DFT results

| Compound | Symmetry | Case | Functional | Remark | Result | experiment |
|---|---|---|---|---|---|---|
| ordered Sn$_{0.5}$Si$_{0.5}$O$_2$ | C2, monoclinic | -3% strain along the [001] axis, no transverse cell relaxation | DFT-PBE | - | avg. NN distance r$_{NN}$ 1.706 angstrom; shortest bond length from Si to its first coordination sphere 1.621 angstrom; longest Si–neighbour distance in the first coordination sphere 1.642 angstrom | - |
| NbSi$_4$TiZr$_2$ | Pmm2, orthorhombic | - | DFT-PBEsol | - | formation energy from the elements -0.55 eV atom⁻¹ | - |
| AsIn | - | (110)-plane biaxial strain: +3% | DFT-PBE | - | cell volume per atom 30.6 Å^3/atom | unstrained AsIn (F-43m): volume 27.79 Å³/atom (diffraction) |
| Se$_2$Sn | - | nanosheet | CHGNet 0.3.0 (machine-learned potential) | - | lowest zone-center optical phonon frequency (negative if imaginary) -36.07 1/cm | - |
| O$_2$V | I4/mmm, tetragonal | (100)-plane biaxial strain: -1% | DFT-r2SCAN | - | total magnetic moment per atom 0.33 μB/atom | - |
| HfN$_4$V$_3$ | P4/mmm, tetragonal | - | DFT-PBEsol | - | mass density 8.501 g/cm^3; avg. NN distance r$_{NN}$ 2.022 angstrom; a 2.996 angstrom; lattice parameter c 8.430 angstrom; mean distance between the vanadium site and the 6 closest atoms 2.107 angstrom | - |
| Co$_2$InZr$_2$ | P4/mbm, tetragonal | +3% strain applied along the [100] axis | SevenNet-l3i5 (machine-learned potential) | - | elastic strain energy 2.821 meV per atom; σ$_{uniaxial}$ (tensile > 0) 1.775 GPa | - |
| PtS$_4$Zr | C2/m, monoclinic | - | PBE+D3(BJ) | - | lowest zone-center optical phonon frequency (negative if imaginary) -121.5 1/cm | - |
| PtS$_4$Sn | Imma, orthorhombic | +4.5% shear deformation between [100] and [010] | HSE06@PBE | - | computed VBM–CBM gap 1.56 eV | - |
| BaO$_6$SrTi$_2$ | P4/mmm, tetragonal | - | DFT-PBE | - | computed VBM–CBM gap 1.90 eV | BaO6SrTi2 (alloy, Pm-3m): band gap 3.46 eV (film, optical absorption edge) |
| CInTiZr | P-6m2, hexagonal | - | PET-OMat-S (machine-learned potential) | without LO-TO splitting | ω$_{max}$(Γ) 578 1/cm | - |
| AlBN$_2$ | P-6m2, hexagonal | - | DFT-PBE | - | mass density 2.673 g/cm^3; avg. NN distance r$_{NN}$ 1.673 angstrom; a 2.898 angstrom; lattice parameter c 5.622 angstrom; mean distance between the boron site and the 3 closest atoms 1.673 angstrom | - |